Simulation summary

Crystal; Space group; System; Method; Remark; Cell volume per atom [Å^3/atom]; expt.
LaCN₂Cl; P2₁/m; -; PBEsol; -; 16; volume 15.92 Å³/atom (diffraction)
Ti₂CuAg₃; P-6m2; under biaxial strain of +0.75% in the (11-20) plane; PBEsol; -; 16; -
InTaO₄; F-43m; -; r²SCAN+D3(BJ)-ATM; -; 29; InTaO4 (P2/c): volume 11.98 Å³/atom (diffraction)
Y₂NiZnSi₂; Pmm2; -; r²SCAN+rVV10; -; 19; -
C54 TiGe₂; Fddd; -; HSE03; -; 16; volume 15.97 Å³/atom (diffraction)
cinnabar (HgS); P3221; -; rev-vdW-DF2; -; 24; volume 23.55 Å³/atom (diffraction)
K₆H₄IBr; C2/m; -; optB88-vdW; -; 28; -
LiMgN₃O₆; R3m; -; LDA; -; 10; -
Hg₂STe; P3m1; -; r2SCAN; -; 31; -
Cd₈S₆SeTe; R3m; under uniaxial strain of +1% in the [0001] direction; r2SCAN; -; 27; -
Sc₂Sn₂O₇; C2/m; -; MACE-MPA-0 (machine-learned potential); -; 15; -
Au₂In₃; P-3m1; -; PBEsol; -; 23; -
AuAg₄In; P3m1; -; PET-OMAD-S (machine-learned potential); -; 18; -
Cd₃ZnS₄; Amm2; -; r2SCAN; -; 24; -
In₄BAs₅; R3m; -; PBEsol; -; 25; -
Ba₂IrZnO₆; Fm-3m; at 6 GPa; PBEsol; not the ground state; 13; -
φ-AgIn₂; -; under biaxial strain of -4.5% in the (110) plane; r²SCAN+D4+SOC; -; 21; unstrained AgIn2 (I4/mcm): volume 22.17 Å³/atom (diffraction)
GeSeH₂; Cm; -; vdW-DF3-opt2; -; 21; -
Na₂AuCoO₄; Pm; -; PBEsol; -; 14; -
Zr₄Ge₂CN; P-3m1; -; optB88-vdW; -; 16; -
MoRu5; P-62m; -; PET-OMAD-S (machine-learned potential); -; 14; -
SnAlF₅; Immm; -; MACE-MPA-0 (machine-learned potential); -; 16; -
α-N; Pa-3; -; rVV10; doubtful: two programs disagree under rVV10; 20; -
Ba₃In₂O₆; I4/mmm; -; PET-MAD-S 1.6 (machine-learned potential); -; 17; volume 17.29 Å³/atom (diffraction)